| formula | symmetry | method | result | measured |
|---|---|---|---|---|
| Bi4Te3 | C2/m | PET-OMat-S+D3(BJ) (machine-learned potential) | mean atomic volume 33.9 Å³ per atom | Bi4Te3 (R-3m): volume = 34.22 Å³/atom (diffraction) |
| VGe2 | I4/mmm | AM05 | electronic density of states near the Fermi level (within about 0.4 eV) 0.484 states/eV per atom | - |